{"formula": "MgZrO3", "sg": "R3c", "xc": "PBE0", "magnetic moment [μB per atom]": 0.00}
{"formula": "ordered Mg0.75Cd0.125Zn0.125O", "sg": "P4/mmm", "xc": "r²SCAN", "magnetic moment [μB per atom]": 0.00}
{"formula": "CrNiAs", "sg": "P-62m", "xc": "r²SCAN", "magnetic moment [μB per atom]": 1.05, "observed": "net moment 0.37 μB/atom (at 4.2 K, from magnetisation, by an Arrott plot, on a polycrystal)"}
{"formula": "AgGaTeSe", "sg": "I212121", "xc": "HSE", "magnetic moment [μB per atom]": 0.00}
{"formula": "Ce5N4F", "sg": "C2/m", "xc": "r²SCAN", "magnetic moment [μB per atom]": 0.00}
{"formula": "Pt3GaB", "sg": "R32", "xc": "r²SCAN", "magnetic moment [μB per atom]": 0.00}
{"formula": "AgCuHgSiSe4", "sg": "I-4", "xc": "HSE06+D3", "magnetic moment [μB per atom]": 0.00}
{"formula": "Cu4ZrTe4", "sg": "I-42m", "xc": "r²SCAN", "magnetic moment [μB per atom]": 0.00}
{"formula": "LiTa3O8", "sg": "C2/c", "xc": "HSE", "magnetic moment [μB per atom]": 0.00}
{"formula": "Sc2ZnS", "sg": "Cmcm", "xc": "r²SCAN", "magnetic moment [μB per atom]": 0.00}
{"formula": "La3AsS6", "sg": "Cmc21", "xc": "r2SCAN+rVV10", "magnetic moment [μB per atom]": 0.00}
{"formula": "rock-salt ScBi", "sg": "Fm-3m", "xc": "GGA-PBEsol", "magnetic moment [μB per atom]": 0.00}